Computed values

When AlBAs2 [P-4m2] (-1% biaxial strain in the (001) plane) is calculated with AM05, the volume per atom is 17.8 Å^3/atom.
We ran GGA-PBEsol on Fe3GaIr4 [P4/mmm] and found that its volume per atom is 13.3 Å^3/atom.
We ran r2SCAN meta-GGA on Co3NiRu2Ta2 [C2/m] and found that its volume per atom is 12.8 Å^3/atom.
When Ti [Ibam] is calculated with HSE06 hybrid DFT, the volume per atom is 17.3 Å^3/atom. When Ti (P63/mmc) is measured, the volume is 17.64 Å³/atom (diffraction).
We ran vdW-DF-cx on MgSe4W [C2/c] and found that its volume per atom is 25.1 Å^3/atom.
When TiPt2S2Se4 [P3m1] (at 4 GPa) is calculated with optB88-vdW, the volume per atom is 19.8 Å^3/atom.
We ran r2SCAN meta-GGA on CaS3Sn2 [P-3m1] and found that its volume per atom is 24.4 Å^3/atom.
When B5P3Sb2 [R3m] (+2% biaxial strain in the (0001) plane) is calculated with GGA-PBEsol, the volume per atom is 14.5 Å^3/atom.